DFT results

According to MS2, an atomically thin sheet of SnHfO₃ has a theoretical energy band gap of 3.64 eV.

When bulk YP (Fm-3m) is measured, the band gap is 1.0 eV. According to PBE+SOC, the (001) surface of YP [Fm-3m] (5.6 Å film) has a theoretical energy band gap of 0.00 eV.

At the GGA-PBEsol level, orthorhombic ScGeSi [F222, orthorhombic] shows a theoretical energy band gap of 0.00 eV.

Measurements on bulk NaCl (Fm-3m) find a band gap of 8.5 eV. According to HSE, a (110)-oriented surface of halite (NaCl) (11.9 Å thick) has a theoretical energy band gap of 5.59 eV.

Experimentally, bulk Sb2S3 (orthorhombic stibnite, Pnma) has a band gap of 1.7 eV (single crystal, optical absorption). According to r²SCAN+D3(BJ), an atomically thin sheet of orthorhombic Sb₂S₃ [Pnma, orthorhombic] (1L) has a theoretical energy band gap of 1.41 eV.

At the HSE level, ScAuGe [F-43m] shows a theoretical energy band gap of 0.49 eV.

Experimentally, bulk SiO2 (quartz, P3121) has a band gap of 9.0 eV (approximate). According to HSE06@PBE, a (0001)-oriented surface of quartz (SiO₂) [P3₂21, trigonal] (10.9 Å thick) has a theoretical energy band gap of 5.66 eV.

At the r²SCAN level, Cs4Sb3AsP2 [Cm] shows a theoretical energy band gap of 0.67 eV.

At the HSE level, monoclinic Ga₄AlP₄Sb [Cm, monoclinic] shows a theoretical energy band gap of 1.31 eV.

According to LDA, trigonal AgSb₂AlSe₅ [P3m1, trigonal] has a theoretical energy band gap of 0.00 eV.

At the LDA level, the (112̄0) rhombohedral AlBAsSb surface [R3m, rhombohedral] (3.9 Å thick) shows a theoretical energy band gap of 1.13 eV.

At the LDA level, an atomically thin sheet of monoclinic PdTaNbS₆ [Cm, monoclinic] (2-layer stack) shows a theoretical energy band gap of 0.00 eV.

Experimentally, bulk ZnTe (cubic, F-43m) has a band gap of 2.25 eV (300 K). According to GGA-PBE, the (110) zincblende ZnTe surface (8.6 Å thick) has a theoretical energy band gap of 1.90 eV.

In experiments on SnS2 (berndtite, P-3m1), the band gap is 2.1 eV. According to HSE, cubic SnS₂ [Fd3̄m, cubic] has a theoretical energy band gap of 1.98 eV.

According to rSCAN, a thin (100)-oriented layer of InBi (ca. 12 Å thick) has a theoretical energy band gap of 0.00 eV.

According to PBE+D3, an atomically thin sheet of trigonal GeSSe [P3m1, trigonal] (3-layer stack) has a theoretical energy band gap of 0.00 eV.